DFT results

GGA-PBEsol run on SnPdNiAu in P3m1, -2% biaxial strain in the (11-20) plane finished: a-axis lattice constant = 3.963 Å, cell length c = 5.029 Å, crystal density = 11.39 g/cc, average nearest-neighbour interatomic distance = 2.493 Å, shortest bond length from Au to its first coordination sphere = 2.486 Å, first-shell Au bond distance (max.) = 2.834 Å
GGA-PBEsol run on CdBa2TeS6 in I4/m, at 4.5 GPa finished: a-axis lattice constant = 6.524 Å, cell length c = 11.16 Å, crystal density = 4.942 g/cc, average nearest-neighbour interatomic distance = 2.650 Å, shortest bond length from Te to its first coordination sphere = 2.533 Å, first-shell Te bond distance (max.) = 2.634 Å
GGA-PBEsol run on FeCoSi4 in R-3m, +2.4% uniaxial strain along [1-100] finished: a-axis lattice constant = 3.834 Å, cell length c = 18.45 Å, crystal density = 4.915 g/cc, average nearest-neighbour interatomic distance = 2.314 Å, shortest bond length from Fe to its first coordination sphere = 2.317 Å, first-shell Fe bond distance (max.) = 2.326 Å
GGA-PBEsol run on cubic perovskite TiBaO3, -3.6% uniaxial strain along [111] finished: a-axis lattice constant = 3.945 Å, crystal density = 6.314 g/cc, average nearest-neighbour interatomic distance = 2.128 Å, shortest bond length from Ti to its first coordination sphere = 1.973 Å, first-shell Ti bond distance (max.) = 1.973 Å, mean lateral strain ε_lat = 0.835 %; vs experiment: unstrained TiBaO3 (Pm-3m): a = 4.007 Å (diffraction); unstrained TiBaO3 (cubic perovskite, Pm-3m): density 6 g/cm³
GGA-PBE run on InCoNb2S2 in Pm, -1.5% biaxial strain in the (001) plane finished: a-axis lattice constant = 5.173 Å, b lattice parameter = 3.239 Å, cell length c = 6.192 Å, crystal density = 7.154 g/cc, average nearest-neighbour interatomic distance = 2.339 Å, shortest bond length from In to its first coordination sphere = 2.565 Å
PBE+D3(BJ) run on TaVSe4 in P-6m2, +1.6% biaxial strain in the (0001) plane finished: a-axis lattice constant = 3.429 Å, cell length c = 11.99 Å, crystal density = 7.451 g/cc, average nearest-neighbour interatomic distance = 2.555 Å, shortest bond length from Se to its first coordination sphere = 2.514 Å, first-shell Se bond distance (max.) = 2.595 Å
GGA-PBEsol run on IrCuAl2 in Cmme, +2.4% biaxial strain in the (010) plane finished: a-axis lattice constant = 5.188 Å, b lattice parameter = 7.931 Å, cell length c = 5.326 Å, crystal density = 9.389 g/cc, average nearest-neighbour interatomic distance = 2.552 Å, shortest bond length from Ir to its first coordination sphere = 2.562 Å; vs experiment: IrCuAl2 (Cmme): a = 5.065 Å (X-ray powder diffraction, on the paper's own axes)
GGA-PBE run on AlIn2P2As in P3m1 finished: a-axis lattice constant = 4.161 Å, cell length c = 10.18 Å, crystal density = 4.282 g/cc, average nearest-neighbour interatomic distance = 2.493 Å, shortest bond length from Al to its first coordination sphere = 2.374 Å, first-shell Al bond distance (max.) = 2.523 Å
PBE+U run on EuV6Ge6 in P6/mmm finished: a-axis lattice constant = 5.293 Å, cell length c = 8.524 Å
GGA-PBEsol run on Ni2GeSi in Pmn21 finished: a-axis lattice constant = 3.393 Å, b lattice parameter = 5.234 Å, cell length c = 5.614 Å, crystal density = 7.265 g/cc, average nearest-neighbour interatomic distance = 2.295 Å, shortest bond length from Ni to its first coordination sphere = 2.256 Å
PBE+D3(BJ) run on MoWS2Te2 in P-6m2 finished: a-axis lattice constant = 3.302 Å, cell length c = 12.95 Å, crystal density = 8.132 g/cc, average nearest-neighbour interatomic distance = 2.563 Å, shortest bond length from Mo to its first coordination sphere = 2.685 Å, first-shell Mo bond distance (max.) = 2.685 Å
r²SCAN run on rocksalt LiCl, at 4.5 GPa finished: a-axis lattice constant = 4.924 Å, crystal density = 2.358 g/cc, average nearest-neighbour interatomic distance = 2.462 Å, shortest bond length from Li to its first coordination sphere = 2.462 Å, first-shell Li bond distance (max.) = 2.462 Å, relative volume change = -9.526 %; vs experiment: LiCl (NaCl structure, Fm-3m) at ambient pressure: a = 5.14 Å (298 K); LiCl (rock-salt, Fm-3m) at ambient pressure: density 2.07 g/cm³
r²SCAN run on InSc2Y2N5 in C2/m finished: a-axis lattice constant = 11.07 Å, b lattice parameter = 3.342 Å, cell length c = 8.124 Å, crystal density = 5.771 g/cc, average nearest-neighbour interatomic distance = 2.287 Å, ∠(a, c) of the conventional cell = 119.9 degrees
GGA-PBE run on Mn3CdTe4 in P-3m1, at 4.5 GPa finished: a-axis lattice constant = 4.047 Å, cell length c = 12.96 Å, crystal density = 7.117 g/cc, average nearest-neighbour interatomic distance = 2.822 Å, shortest bond length from Te to its first coordination sphere = 2.791 Å, first-shell Te bond distance (max.) = 2.975 Å
GGA-PBE run on NbMnLi2O4 in Imma, +1.5% biaxial strain in the (010) plane finished: a-axis lattice constant = 5.957 Å, b lattice parameter = 6.094 Å, cell length c = 9.092 Å, crystal density = 4.542 g/cc, average nearest-neighbour interatomic distance = 2.088 Å, shortest bond length from O to its first coordination sphere = 2.015 Å
GGA-PBE run on Ni2AlAs in Pmn21, -0.8% biaxial strain in the (001) plane finished: a-axis lattice constant = 3.483 Å, b lattice parameter = 5.350 Å, cell length c = 5.785 Å, crystal density = 6.756 g/cc, average nearest-neighbour interatomic distance = 2.363 Å, shortest bond length from Al to its first coordination sphere = 2.386 Å
GGA-PBEsol run on hexagonal WO3 in P6/mmm, at 3 GPa finished: a-axis lattice constant = 7.365 Å, cell length c = 3.792 Å, crystal density = 6.484 g/cc, average nearest-neighbour interatomic distance = 1.897 Å, shortest bond length from W to its first coordination sphere = 1.896 Å, first-shell W bond distance (max.) = 1.899 Å; vs experiment: WO3 (P21/c) at ambient pressure: density 7.16 g/cm³ (specific gravity); WO3 (P6/mmm) at ambient pressure: a = 7.298, c = 3.899 Å (diffraction)
GGA-PBEsol run on HfTiO4 in I-4m2, at 6 GPa finished: a-axis lattice constant = 3.855 Å, cell length c = 9.839 Å, crystal density = 6.594 g/cc, average nearest-neighbour interatomic distance = 1.959 Å, shortest bond length from Ti to its first coordination sphere = 1.949 Å, first-shell Ti bond distance (max.) = 1.958 Å; vs experiment: HfTiO4 (Pbcn) at ambient pressure: density 7.21 g/cm³
GGA-PBEsol run on Sc4GaAl3N8 in Pm, +1% uniaxial strain along [100] finished: a-axis lattice constant = 6.127 Å, b lattice parameter = 3.051 Å, cell length c = 9.122 Å, crystal density = 4.567 g/cc, average nearest-neighbour interatomic distance = 2.077 Å, shortest bond length from Al to its first coordination sphere = 1.981 Å
GGA-PBE run on Nb2Ta2CN3 in P-6m2, -0.8% biaxial strain in the (0001) plane finished: a-axis lattice constant = 3.071 Å, cell length c = 10.74 Å, crystal density = 11.39 g/cc, average nearest-neighbour interatomic distance = 2.205 Å, shortest bond length from Ta to its first coordination sphere = 2.184 Å, first-shell Ta bond distance (max.) = 2.264 Å
r²SCAN run on Al2Ta7TiC6 in P3m1, -1.5% biaxial strain in the (0001) plane finished: a-axis lattice constant = 3.074 Å, cell length c = 24.40 Å, crystal density = 11.98 g/cc, average nearest-neighbour interatomic distance = 2.256 Å, shortest bond length from C to its first coordination sphere = 2.102 Å, first-shell C bond distance (max.) = 2.236 Å
GGA-PBE run on Ga7InP5As3 in Cm finished: a-axis lattice constant = 26.20 Å, b lattice parameter = 3.995 Å, cell length c = 6.925 Å, crystal density = 4.519 g/cc, average nearest-neighbour interatomic distance = 2.412 Å, ∠(a, c) of the conventional cell = 95.05 degrees
GGA-PBEsol run on CuNaRbBr4 in I-4m2 finished: a-axis lattice constant = 7.439 Å, cell length c = 8.950 Å, crystal density = 3.296 g/cc, average nearest-neighbour interatomic distance = 2.616 Å
GGA-PBEsol run on Ga2Al7P3As6 in Cm, -1.5% uniaxial strain along [100] finished: a-axis lattice constant = 6.760 Å, b lattice parameter = 11.95 Å, cell length c = 9.734 Å, crystal density = 3.677 g/cc, average nearest-neighbour interatomic distance = 2.400 Å, shortest bond length from As to its first coordination sphere = 2.425 Å